Simulation summary

Calculations on TlSc₂PS₂ (P3̄m1) with HSE06 hybrid DFT yield a computed band-gap energy of 0.7 eV.

With golden rule with model ε(q) on k·p from HSE with spin-orbit coupling, exact exchange interpolated by composition, we obtain for GaSb at a strain of +1.5% a log10(direct Auger coefficient Cn) of -28.91 cm⁶/s and a log10 of the direct Auger recombination coefficient for holes of -28.76 cm⁶/s.

Calculations on ZnBeS2 (I-42d) with HSE06 hybrid DFT yield a computed band-gap energy of 4.1 eV.

Calculations on intermetallic Nb₅CuSn₃ (P6₃/mcm) with BEEF-vdW yield a magnetic moment of 0.0 μB per atom.

Calculations on the (001) surface of Ca2Ir2Ge (Immm) with GGA-PBE yield a WF of 2.1 eV.

With r2SCAN meta-GGA, we obtain for the (001) surface of Ir4Ga4Sn (P4mm) a surface formation energy of 0.9 J/m2.

With our DFT code (PBEsol), we obtain for Al2O3: the α-Al2O3(0001) surface with 1 C, 1 F, 1 O and 1 H added, structure 31df5c a relative energy (starting structure = 0) of -0.47 eV.

Calculations on ZnTe–MgTe mixed crystal with 5% MgTe and P impurities at a density of 10^19.55 cm⁻³ (growth conditions: 1000 °C, anion share 0.45) with VASP (PBEsol with hybrid band edges) yield a log₁₀(p/cm⁻³) of 19.53, a log10 of the compensating charge density in cm⁻³ of 18.1 and a supersaturation (μ − μ_sat) of 0.222 eV.

With r2SCAN meta-GGA, we obtain for intermetallic BaPdTl (C2/m) a density of 8.61 g/cc, a ΔE vs. competing phases of 31 meV per atom, an E_coh per atom of 3.29 eV atom⁻¹ and a total DOS at the Fermi energy of 0.62 per eV per atom.

Calculations on Ni₄SiP (P4/mmm) with r2SCAN meta-GGA yield a density of 6.81 g/cc, a ΔE vs. competing phases of 74 meV per atom, an E_coh per atom of 4.90 eV atom⁻¹ and a total DOS at the Fermi energy of 0.76 per eV per atom.

Calculations on GaAl₃(AsO₄)₄ (I4̄) with r²SCAN, harmonic yield a r2SCAN-calculated lowest optical vibrational frequency at Γ (minus sign for imaginary modes) of 38 cm⁻¹, an ω_max(Γ) (r2SCAN, no LO-TO splitting) of 1003 cm⁻¹, an ω_min at cell-doubling q-points (r2SCAN, negative if imaginary) of 34 cm⁻¹, a r²SCAN minimum phonon frequency (negative if imaginary, otherwise set to 0) of 0 cm⁻¹, a maximum phonon frequency (r2SCAN) of 1025 cm⁻¹ and a mean vibrational frequency from the r²SCAN functional of 455 cm⁻¹.

Calculations on the (110) intermetallic CsPt₄Al₄ surface (I4/m) with r2SCAN meta-GGA yield a WF of 2.3 eV.

Calculations on a (001) slab of gallium chloride GaCl (C2/m) with band alignment (HSE06, as a correction to r²SCAN+rVV10) yield a HSE06 limiting injection barrier from Si of -0.41 eV, a HSE06 conduction band offset at the most stable surface relative to Si of 0.54 eV and a VBO relative to Si (HSE06, lowest-energy facet, positive for a VBM below that of Si) of -0.41 eV.

With r²SCAN+rVV10, we obtain for ThS2 (Fm-3m) a magnetic moment of 0.0 μB per atom.

Calculations on the Te vacancy in lanthanum silver telluride LaAgTe₂ (P3m1) with the study of a defect (r²SCAN+rVV10, against HSE06's band edges) yield a defect formation energy for a midgap Fermi level, minimized over the allowed atomic chemical potentials of 2.65 eV.

With a hybrid's calculation of manganese's light (HSE06 ΔSCF on r²SCAN+U's structure, scaled to measurement), we obtain for CdB₂O₄ (P6₃) a Mn²⁺ emission energy of 2.30 eV.